DFT results

* cubic As1 Li1 Mg1 Pt1 (F$\bar{4}$3m): MACE-MPA-0 (machine-learned potential) volume 15.7 A^3/atom
* hexagonal Cs1 Gd1 S2 (P6$_3$/mmc): PBEsol volume 28.5 A^3/atom; vs expt.: volume = 29.35 Å³/atom (293 K, diffraction)